Computed values

Within PBE+U, FeNi2P2O8 [P21/c] is found to have an enthalpy of formation of -2.2 eV/atom.
MgAl2O4 (magnesium aluminium oxide) [R3m, rhombohedral] was studied in LAK, where its average electron effective mass equals 0.39 m_0.
Within r2SCAN meta-GGA, Hf2S3Se [P3m1, trigonal] (remark: doubtful: it includes the strain energy of another functional's geometry) is found to have an enthalpy of formation of -1.5 eV/atom.
Within DFT (PBEsol), LiLaVAs2 [Pmmm, orthorhombic] is found to have an electronic DOS in a window of about ±0.2 eV centered on the Fermi energy of 0.622 states/eV per atom, a spin polarisation near the Fermi level of 23.00 % and a maximum local spin moment of 1.778 μB.
α-caesium lead bromide was studied in DFT (PBEsol) (remark: doubtful), where its structural energy difference relative to the Pnma form equals 30.26 meV/atom.
Within rigid-ion Morse (force field), NiO (nickelous oxide) [R-3m, rhombohedral] (under uniaxial strain of +2.4% in the [0001] direction) is found to have a mean atomic volume of 9 Å3/atom. In the lab, unstrained NiO (Fm-3m) shows a volume of 9.11 Å³/atom (diffraction).
Within PW91, an isolated sheet of CdSn3O4 (remark: doubtful) is found to have an ionization potential (IP) of 4.5 eV.
Al3GaSb4 [P-43m, cubic] (under biaxial strain of +1% in the (001) plane) was studied in PET-OMAD-S (machine-learned potential), where its strain-induced change in total energy equals 1.362 meV/atom and its average in-plane stress (σxx + σyy)/2 (tensile > 0) equals 0.745 GPa.
TaP (tantalum monophosphide) [P-6m2, hexagonal] (ε_biax = +2.4% in the (0001) plane, all other strains zero) was studied in DFT (PBE) (remark: without LO-TO splitting), where its maximum zone-center phonon frequency (no LO-TO splitting) equals 340 cm-1. Experiment gives unstrained TaP (I41md) a highest zone-centre phonon of 411 cm⁻¹ (single crystal, Raman at room temperature).
TlGaAs2 [P4/mmm] was studied in SCAN (remark: doubtful: it relaxed to a cell whose proportions differ from the given one's by over 8%), where its mean atomic volume equals 22 Å3/atom.
Within PBE+U, Tl2MnGe2O6 [Fdd2, orthorhombic] is found to have a lattice constant a of 8.148 Å, a unit cell dimension b of 24.84 Å and a unit cell dimension c of 7.801 Å.
Within DFT (PBEsol), Mg2ZnO3 [C2/m, monoclinic] (ε_biax = -3% in the (010) plane, all other strains zero) is found to have a hole conductivity effective mass (directional harmonic mean) of 1.293 m_0, a strain-induced change in total energy of 23.37 meV/atom and an average in-plane stress (σxx + σyy)/2 (tensile > 0) of -13.80 GPa.
An isolated sheet of InGaSe2 (in the unit cell of InGaS2) was studied in HSE03, where its calculated band gap equals 2.3 eV.
Ru3IrO8 [Cmmm, orthorhombic] (under biaxial strain of -2% in the (010) plane) was studied in WC, where its electronic DOS in a window of about ±0.4 eV centered on the Fermi energy equals 0.541 states/eV per atom.
Within DFT (PBE), Sc3AlO6 [Cm, monoclinic] (under uniaxial strain of +0.8% in the [010] direction) (remark: doubtful) is found to have a hole conductivity effective mass (directional harmonic mean) of 2.598 m_0.
GaAlP2 [Pmc2_1, orthorhombic] (under uniaxial strain of -1.2% in the [001] direction) was studied in GFN1-xTB (tight binding), where its strain-induced change in total energy equals 1.325 meV/atom and its uniaxial normal stress (compression negative) equals -1.616 GPa.